| crystal | space group | system | measured | functional | remark | result |
|---|---|---|---|---|---|---|
| Nb-Pt-Al compound Nb₂PtAl₃ | R3̄m | - | - | r2SCAN+SOC | - | density of states within about 0.2 eV of the Fermi energy 0.453 states/eV per atom |
| EuCo₄P₃ (europium cobalt phosphide) | P4/mmm | in the unit cell of EuCu₄P₃ | - | PBEsol | - | mean nearest-neighbor separation 2.365 Å; average nearest-neighbor distance at the 9-coordinate Co site 2.541 Å |
| BeTe (beryllium telluride) | F4̄3m | shear strain of +6.75% between the [110] and [001] directions | - | LDA | - | strain energy E_s 16.18 meV atom⁻¹; shear stress component 3.553 GPa |
| Pt-Ni-Al compound PtNi₃Al₄ | Im3̄m | - | - | HISS | - | density of states within about 0.2 eV of the Fermi energy 0.250 states/eV per atom; Voigt–Reuss–Hill shear modulus 75.65 GPa; polycrystalline Young's modulus (Hill) 199.6 GPa; single-crystal elastic constant C11 232.7 GPa; single-crystal elastic constant C12 160.1 GPa; single-crystal elastic constant C44 123.1 GPa |
| Pt₄Ni₃PdAu₄In₄ | I4mm | - | - | PBEsol | - | density of states within about 0.4 eV of the Fermi energy 0.407 states/eV per atom |
| pyrite-type lithium superoxide | - | - | LiO2 (Fm-3m): volume = 8.59 Å³/atom (diffraction) | PBEsol | - | mean atomic volume 9.1 Å3/atom |
| B3AlSb3As | Pmm2 | - | - | PET-OMat-S (machine-learned potential) | - | Voigt–Reuss–Hill shear modulus 55.92 GPa; polycrystalline Young's modulus (Hill) 137.4 GPa; Poisson's ratio (Hill) 0.229; calculated Vickers hardness (empirical relation) 8.444 GPa; isotropic aggregate V_P 5.505 km s⁻¹; transverse acoustic velocity v_T in polycrystalline form 3.265 km s⁻¹ |
| CaMnF6 | P312 | - | - | vdW-DF-cx | doubtful: it includes the strain energy of another functional's geometry | formation energy from the elements -3.12 eV per atom |
| ReMoSe₄ (rhenium molybdenum selenide) | Cmmm | - | - | RPA@r2SCAN | - | formation energy from the elements -0.10 eV per atom |
| BeCd₆S₇ (beryllium cadmium sulfide) | R3m | - | - | GAM | doubtful: it includes the strain energy of another functional's geometry | formation energy from the elements -0.47 eV per atom |
| Ga₂AlAsP₂ | C222₁ | - | - | r2SCAN | without LO-TO splitting | highest optical phonon frequency at Γ 438 1/cm |
| Cr-Pd-Au compound CrPdAu₆ | C2/m | - | - | optB88-vdW | - | density of states within about 0.2 eV of the Fermi energy 0.387 states/eV per atom; spin polarisation near the Fermi level 6.02 %; maximum local spin moment 3.893 μB |
| Cd₃Hg₄S₃Se₄ | R3m | - | - | MACE-MPA-0 (machine-learned potential) | - | formation energy from the elements -0.22 eV per atom |
| Hf-Zn-Al compound Hf₅Zn₄Al | P4/mmm | - | - | r2SCAN+SOC | doubtful | density of states within about 0.2 eV of the Fermi energy 0.379 states/eV per atom |
| Rb2Sn3Te5 | C2/m | - | - | HSE06 | - | formation energy from the elements -0.56 eV per atom |
| Mg-Sc-Pd-Pt compound Mg₂Sc₂Pd₃Pt₉ | Cm | Cm ordering, 42% unlike pairs | - | r2SCAN | - | theoretical density 14.88 g/cm^3; mean nearest-neighbor separation 2.775 Å; a-axis length 7.916 Å; lattice constant b 7.890 Å; lattice parameter c 8.843 Å; conventional-cell β 116.5 ° |
| Sc-Co compound Sc₅Co | C2/m | (001) plane strained biaxially by +1%, remaining dimensions unchanged | - | vdW-DF | - | density of states within about 0.2 eV of the Fermi energy 1.368 states/eV per atom |
| YCr2Ge2 | I4/mmm | at 7.5 GPa | - | PBEsol | - | density of states within about 0.2 eV of the Fermi energy 0.477 states/eV per atom; maximum local spin moment 1.768 μB |
| C6H7FO3 | P1 | at 2 GPa | - | mBEEF | doubtful | hole eff. mass (directional harmonic avg.) 6.155 m_0 |
| Ti-Co compound TiCo₇ | Fm3̄m | - | - | PBEsol | - | magnetic moment per atom 1.06 μB/atom |
| Sr₃MnBi₂O₉ (strontium manganese bismuth oxide) | P3̄m1 | - | - | r2SCAN | - | a-axis length 5.823 Å; lattice parameter c 7.195 Å; theoretical density 6.915 g/cm^3; mean nearest-neighbor separation 2.181 Å |
| Yb2O2S | P-3m1 | at 12 GPa | - | DD-PBE0 | 4f levels left out | calculated smallest valence-to-conduction band gap at the same k-point 4.700 eV |
| AgIn₃Sb₂Te₂ | P4̄m2 | - | - | PBEsol | - | mean atomic volume 33.9 Å3/atom |
| MnPd2In | Fm-3m | +1% biaxial strain in the (001) plane | - | PBEsol+SOC | - | magnetic moment per atom 1.05 μB/atom |